DFT results

According to PET-OMat-S (machine-learned potential), tetragonal Cu2S (+1% strain applied along the [110] axis) has an average volume per atom of 14.8 Å³/atom. In experiments on unstrained Cu2S (P43212), the volume is 15.02 Å³/atom (diffraction).

According to DFT (PBEsol), wurtzite AlP has an average volume per atom of 20.5 Å³/atom.

At the MACE-MPA-0 (machine-learned potential) level, ordered Hf0.5Zr0.25Ti0.25O2 (space group Pmm2) (P = 4.5 GPa) shows an average volume per atom of 10.9 Å³/atom.

According to SevenNet-0 (machine-learned potential), WMo2Si6 (space group C222) (+0.75% biaxial strain in the (010) plane) has an average volume per atom of 13.7 Å³/atom.

At the MACE-MPA-0 (machine-learned potential) level, Mo3Nb2Cr3N8 (space group Pm) (remark: not the ground state; doubtful: it relaxed to a cell whose proportions differ from the given one's by over 8%) shows an average volume per atom of 9.9 Å³/atom.

According to r2SCAN meta-GGA, LaBi2FeO6 (space group R3) (P = 20 GPa) has an average volume per atom of 12.8 Å³/atom.

At the DFT (PBE) level, WCrO6 (space group P4cc) (P = 2.5 GPa) shows an average volume per atom of 12.6 Å³/atom.

According to DFT (PBEsol), TiAl3-type NbGa3 has an average volume per atom of 15.6 Å³/atom. In experiments on it, the volume is 15.69 Å³/atom (diffraction).

According to DFT (PBE), YFeNi4N8 (space group F-43m) has an average volume per atom of 10.1 Å³/atom.

At the WC level, ScNi6AsP3 (space group P-6m2) (-1.2% uniaxial strain along [0001]) shows an average volume per atom of 12.2 Å³/atom.

At the SevenNet-l3i5+D3(BJ) (machine-learned potential) level, Ti2Si3C5 (space group R3m) (-0.8% uniaxial strain along [1-100]) shows an average volume per atom of 11.1 Å³/atom.

According to DFT (PBEsol), Hf2Mo2CN (space group Cmmm) (ε_biax = +2% in the (010) plane) has an average volume per atom of 14.1 Å³/atom.

At the LAK level, Ir2Ag2AlAs (space group P4mm) shows an average volume per atom of 18.0 Å³/atom.

At the PET-MAD-S 1.6 (machine-learned potential) level, B1 ZrN (+3% strain applied along the [001] axis) shows an average volume per atom of 12.4 Å³/atom. In the lab, unstrained ZrN (Fm-3m) shows a volume of 11.99 Å³/atom (diffraction).

At the DFT (PBEsol) level, Pb2FeNbO6 (space group P4/mmm) shows an average volume per atom of 12.4 Å³/atom.

At the AM05 level, perovskite RbMnF3 (space group Pm-3m) (ε_biax = -2% in the (001) plane) shows an average volume per atom of 14.8 Å³/atom.

At the DFT (PBE) level, ordered Sn0.5Ge0.5O2 (space group Immm) shows an average volume per atom of 11.2 Å³/atom.

At the MACE-MPA-0 (machine-learned potential) level, ordered LuGa0.5Al0.5O3 (space group C2/m) shows an average volume per atom of 11.2 Å³/atom.

At the PET-MAD-S 1.6 (machine-learned potential) level, θ-Ni2Si (space group P63/mmc) (at 10 GPa) shows an average volume per atom of 10.2 Å³/atom. Experiment gives Ni2Si (P63/mmc) at ambient pressure a volume of 10.22 Å³/atom (diffraction).

According to MACE-MPA-0 (machine-learned potential), MgZn2O3 (space group Cm) has an average volume per atom of 12.3 Å³/atom.

At the PET-OMAD-S+D3(BJ) (machine-learned potential) level, Pb3LaTa3O12 (space group R3m) (-1% strain applied along the [0001] axis) shows an average volume per atom of 13.0 Å³/atom.

According to r2SCAN meta-GGA, TaPtSi (space group F-43m) (P = 16 GPa) has an average volume per atom of 16.6 Å³/atom.

At the DFT (PBE) level, Mg2CaSn2S5 (space group I4/mmm) shows an average volume per atom of 22.1 Å³/atom.

At the MACE-MPA-0 (machine-learned potential) level, Ru6PdNiSi4 (space group Pm) shows an average volume per atom of 13.0 Å³/atom.